When Cs2CdCl3F (No. 107) is calculated with SevenNet-l3i5 (machine-learned potential), the frequency of the highest optical mode at Γ in the computed cell is 307.7 cm-1.
When the (010) surface of HfTiSi2 (Pmc21) (5.1 Å film) is calculated with DFT-LDA (remark: doubtful: it includes the strain energy of another functional's geometry), the surface energy is 2.71 J m-2.
We ran GFN1-xTB (tight binding) on a neutral B vacancy defect (Vac_B) (site 2 of 6) in B2NP (No. 8) (24-atom supercell) and found that its computed largest energy gap near the Fermi level is 0.750 eV and its computed gap between the highest occupied and lowest unoccupied levels is 0.000 eV.
When ordered Zr0.5Ti0.5Si2 (No. 11) is calculated with GGA-PBE, the smallest interatomic separation is 2.413 Å.
When ordered In0.625Al0.25Ga0.125Te (No. 5) is calculated with r²SCAN0 (remark: doubtful: it includes the strain energy of another functional's geometry), the E_mix (ref. In5Ga3Te8 and In5Al3Te8, both C2) is -37.24 meV/atom.
When HfTiO4 (orthorhombic alpha-PbO2 type, disordered, Pbcn) is measured, the formation enthalpy is -2034 kJ/mol, or -3.513 eV/atom (powder, 298 K, oxide-melt solution calorimetry with tabulated oxide enthalpies). When HfTiO4 (P21212) is calculated with MACE-MPA-0 (machine-learned potential), the ΔH_f is -3.42 eV atom⁻¹.
We ran GGA-PBEsol on a (110) slab of AgPb (No. 221) (15.5 Å slab) and found that its electronic DOS in a window of about ±0.2 eV centered on the Fermi energy is 0.465 states/eV per atom.
We ran DFT-LDA on a (11-20) slab of ordered In0.5Ga0.25Al0.25N (No. 156) (5.1 Å slab) (remark: doubtful: it includes the strain energy of another functional's geometry) and found that its surface energy is 1.76 J m-2.
When In substituting for Sn (site 2 of 2) in Zr2Sn2S7Se (P3m1) (1 in 6) is calculated with PBE+D3(BJ) (remark: doubtful: the moment doesn't fit the electron count, so bands are partly filled on this k-mesh), the net μ_spin per cell is 0.869 μB and the largest local spin magnetic moment μ_spin is 0.069 μB.
We ran PET-OMAD-S (machine-learned potential) on ordered Hf0.5Ti0.5Si2 (No. 38) and found that its lowest optical phonon frequency at Γ (imaginary shown as negative) is 152.6 cm-1.
When a neutral Ag vacancy defect (Vac_Ag) in AgCuIn4 (No. 97) (24-atom supercell) is calculated with PBE+D4, the electronic DOS in a window of about ±0.4 eV centered on the Fermi energy is 0.403 states/eV per atom.
We ran r²SCAN on ordered Hf0.8Zr0.2N (No. 8) and found that its electronic DOS in a window of about ±0.4 eV centered on the Fermi energy is 0.299 states/eV per atom.
When a substitutional N impurity at the O site (N_O) (next to 3 Sn and 1 Zn) in ordered Mg0.5Zn0.5Sn2O5 (No. 38) (dopant: N, 5%) is calculated with HSE06@PBE (remark: doubtful: differences from other cells or methods may come from unequal k-meshes, smearings or other settings), the largest local spin magnetic moment μ_spin is 0.268 μB.
We ran r²SCAN on ordered Si0.5Sn0.125Ge0.375 (No. 215) and found that its ΔH_f is 0.08 eV atom⁻¹.
We ran r²SCAN on a two-dimensional structure of MgSiTe3 (No. 160) (1 ML) (remark: doubtful) and found that its electron work function is 5.84 eV.
We ran PBE+D3(BJ) on Sn3ZnO4 (Pmm2) and found that its a is 3.810 Å, its unit cell dimension b is 7.775 Å, its c-axis lattice parameter is 4.703 Å, its density is 5.788 g/cm3, its ⟨d_NN⟩ is 2.121 Å and its average layer-to-layer distance is 4.702 Å.
When ordered Zr0.5Ti0.5Si (No. 31) is calculated with SevenNet-0 (machine-learned potential), the atomic volume is 16.4 Å³/atom.
We ran r²SCAN on a (11-20) slab of ordered HgS0.5Se0.5 (No. 156) (10.6 Å slab) and found that its surface energy is 0.19 J m-2.
When beta-PbO (Pbcm) is calculated with rVV10, the hole effective mass m_h* harmonically averaged over directions is 2.066 mₑ.
When ordered Al0.75Ga0.25Te0.75Se0.25 (No. 71) is calculated with r²SCAN, the atomic volume is 23.9 Å³/atom.
We ran RPBE on a (11-20) slab of ordered ZnSe0.5Te0.5 (No. 156) (4.1 Å slab) and found that its electron affinity χ is 2.74 eV.
We ran r²SCAN on a (101) slab of tetrataenite (NiFe) (8.2 Å slab) and found that its net magnetic moment μ is 1.82 μB per atom.
We ran GGA-PBEsol on a neutral Mo-on-S antisite (site 2 of 4) in W3MoS8 (Pmm2) (24-atom cell) and found that its computed gap between the highest occupied and lowest unoccupied levels is 0.000 eV.
When a (11-20) slab of ordered Si0.5Sn0.5 (No. 156) (4.3 Å thick hydrogen-passivated film) is calculated with DFT-LDA, the ionisation energy is 5.10 eV.
When a substitutional Br impurity at the O site (Br_O) (next to 4 Zn) in MgZn2O3 (No. 4) (1 out of 12) is calculated with GGA-PBE, the a is 3.352 Å, the unit cell dimension b is 5.414 Å, the c-axis lattice parameter is 8.914 Å, the mean dopant–neighbour distance over the 4 closest atoms is 2.490 Å and the per-atom volume change ΔV/V_0 is 7.449 %.
When ordered Ge1.5Si1.5N4 (No. 146) is calculated with HSE06+D3(BJ), the computed largest energy gap near the Fermi level is 4.409 eV and the computed gap between the highest occupied and lowest unoccupied levels is 4.409 eV.
When a (11-20) slab of Si2CGe (No. 156) (8.6 Å slab) is calculated with GGA-PBEsol, the ionisation energy is 4.58 eV.
When ordered MgSn0.5Si0.5N2 (No. 82) is calculated with PBE+D3 (remark: doubtful: it includes the strain energy of another functional's geometry), the ΔH_f is -0.92 eV atom⁻¹.
When a substitutional Bi impurity at the Se site (Bi_Se) (next to 3 Nb) in WNbS2Se2 (No. 156) (dopant: Bi, 25%) is calculated with DFT-LDA, the electronic DOS in a window of about ±0.4 eV centered on the Fermi energy is 0.309 states/eV per atom.
We ran GGA-PBE on the (010) surface of Ag2CdSn (P21/m) (9.6 Å film) (remark: doubtful) and found that its electronic DOS in a window of about ±0.2 eV centered on the Fermi energy is 0.373 states/eV per atom.
We ran PET-OMat-S (machine-learned potential) on neutral H at an interstitial site (H_i) in B1 zirconium(III) nitride (54-atom supercell, Zr-rich conditions) and found that its defect formation enthalpy ΔH_f is 1.35 eV.
We ran MACE-MPA-0 (machine-learned potential) on ordered Li2Se0.75S0.25 (No. 221) and found that its atomic volume is 17.7 Å³/atom.